{"compound": "CdCl4Zn", "space_group": "C2/m", "system": "ultrathin sheet, 1 layer", "method": "PBE+D3(BJ)", "E_form [eV atom⁻¹]": -1.15}
{"compound": "gallium(III) nitride", "system": "neutral N self-interstitial, 36-atom cell", "method": "PBEsol", "max. displacement of host atoms [Å]": 0.760}
{"compound": "BiSbSe2Te", "space_group": "R3m", "system": "ultrathin sheet, 2 layers", "method": "r²SCAN+D3(BJ)", "mean distance to the closest neighbouring atom [Å]": 2.898, "distance between the outermost atomic planes [Å]": 17.11, "mean layer spacing [Å]": 9.918}
{"compound": "MgZnO2", "space_group": "R-3m", "system": "(11-20) surface, 7.5 Å film", "method": "PBE", "E_vac − E_VBM [eV]": 4.40}
{"compound": "AlGaN2(11-20)", "space_group": "P3m1", "system": "7.9 Å film", "method": "PBEsol", "conduction band minimum below the vacuum level [eV]": 3.60}
{"compound": "Mg2S5Zn3", "space_group": "Cm", "system": "substitutional N on the S site (site 1 of 5), 1 in 15", "method": "PBEsol", "remark": "doubtful: the moment doesn't fit the electron count, so bands are partly filled on this k-mesh", "total spin magnetic moment of the cell [μ_B]": 0.597, "maximum spin magnetic moment on a single atom [μ_B]": 0.133}
{"compound": "AsNb6P5", "space_group": "Cm", "system": "substitutional Ti on the Nb site (site 4 of 6), 1 in 18", "method": "PBEsol", "remark": "doubtful: it includes the strain energy of another functional's geometry", "substitution energy E_sub [eV]": -0.20}
{"compound": "TiWSi4", "space_group": "F222", "method": "PBEsol", "cell parameter a [Å]": 4.645, "lattice parameter b [Å]": 8.190, "lattice parameter c [Å]": 8.531}
{"compound": "S2Se2SnTa", "space_group": "Pm", "system": "ultrathin sheet, 1 layer", "method": "PBE+D3(BJ)", "E_form [eV atom⁻¹]": -0.58}
{"compound": "beta-Y2Si2O7", "space_group": "C2/m", "system": "(110) surface, 5.4 Å film", "method": "PBE", "E_vac − E_VBM [eV]": 6.10}
{"compound": "chalcopyrite AIS(110)", "system": "6.2 Å film", "method": "HSE06@PBE", "calculated band gap [eV]": 2.52, "expt.": "bulk AgInS2 (I-42d): band gap 1.87 eV (300 K)"}
{"compound": "B4Nb2ScV", "space_group": "Amm2", "method": "PBE", "cell parameter a [Å]": 6.218, "lattice parameter b [Å]": 3.308, "lattice parameter c [Å]": 8.717}
{"compound": "copper", "method": "EAM (force field)", "V/N [Å³/atom]": 11.8, "expt.": "volume 11.81 Å³/atom (diffraction)"}
{"compound": "1T-hafnium disulphide", "space_group": "P-3m1", "system": "ultrathin sheet, 1 layer", "method": "HSE06", "E_vac − E_VBM [eV]": 6.93}
{"compound": "Ga2NP(11-20)", "space_group": "P3m1", "system": "5.3 Å film", "method": "r2SCAN", "E_vac − E_VBM [eV]": 5.60}
{"compound": "CaF2-type cobalt disilicide", "system": "neutral Si vacancy, 24-atom cell", "method": "LDA", "density of electronic states g(E) within roughly 0.4 eV on either side of the Fermi level [states/eV per atom]": 0.430}
{"compound": "PtS4Zr", "space_group": "Imma", "method": "PET-MAD-S 1.6 (machine-learned potential)", "V/N [Å³/atom]": 21.8}
{"compound": "MgSnO2", "space_group": "P21/m", "system": "(010) surface, 7.0 Å film", "method": "r2SCAN", "E_vac − E_VBM [eV]": 4.74}
{"compound": "NiPdSi2(010)", "space_group": "Pmn21", "system": "16.1 Å film", "method": "PBE", "surface energy σ [J m-2]": 1.73}
{"compound": "tetragonal WSi2", "space_group": "I4/mmm", "system": "(101) surface, 14.8 Å film", "method": "PBE", "remark": "doubtful: it includes the strain energy of another functional's geometry", "surface energy σ [J m-2]": 2.17}
{"compound": "Pb2SiGeO8", "space_group": "Pm", "method": "LDA", "mass density [g/cm³]": 8.146, "mean distance to the closest neighbouring atom [Å]": 1.913, "cell parameter a [Å]": 4.503, "lattice parameter b [Å]": 3.059, "lattice parameter c [Å]": 9.518, "∠(a, c) of the conventional cell [deg]": 90.47}
{"compound": "3R-molybdenum disulphide", "system": "ultrathin sheet, 2 layers", "method": "LDA", "remark": "doubtful", "E_vac − E_VBM [eV]": 5.50, "expt.": "MoS2 (2H monolayer, P63/mmc): ionisation energy 6.02 eV (monolayer, UPS)"}
{"compound": "Al2NbRu4Ti", "space_group": "R-3m", "method": "r2SCAN", "cell parameter a [Å]": 4.316, "lattice parameter c [Å]": 21.13}
{"compound": "Ti2CO", "space_group": "R-3m", "system": "N substituting for O, 1 in 7", "method": "SevenNet-l3i5 (machine-learned potential)", "substitution energy E_sub [eV]": 1.58}